First-principles data

Calculations on Ni (R-3m) with r2SCAN + SOC yield a magnetic anisotropy constant of -0.22 MJ/m³ and a magnetic anisotropy energy of -0.015 meV per magnetic atom. Experimentally, Ni (Fm-3m) has a magnetic anisotropy constant of -0.0048 MJ/m³ (298 K, typical value). Calculations on WNi8Ir2 (P-1) with DFT (r2SCAN) yield a field gradient Vzz (W) of -1.04 ×10²¹ V/m², a field gradient Vzz (Ir) of 2.00 ×10²¹ V/m², a field gradient's asymmetry (Ir) of 0.83, a quadrupole coupling size (Ir) of 39.4 MHz and a highest NQR line (Ir) of 21.8 MHz. With DFT (r2SCAN), we obtain for eta-Zr4Pd2O an energy above hull of 2 meV/atom, a states at Fermi level of 0.65 per eV per atom and an unenhanced Sommerfeld coefficient of 10.71 mJ/(mol K²). As measured, Zr4Pd2O (Fd-3m) has a Sommerfeld coefficient of 32.48 mJ/(mol K²) (from the heat capacity, on a polycrystal). Calculations on Pr on Ba's site in Ba2ZnSi2O7 (C2/c) (in the growth that favours it most) with r2SCAN with HSE06 band edges (remark: further charges may be stable) yield a formation energy with Fermi level at valence band top (charge +1) of -2.88 eV.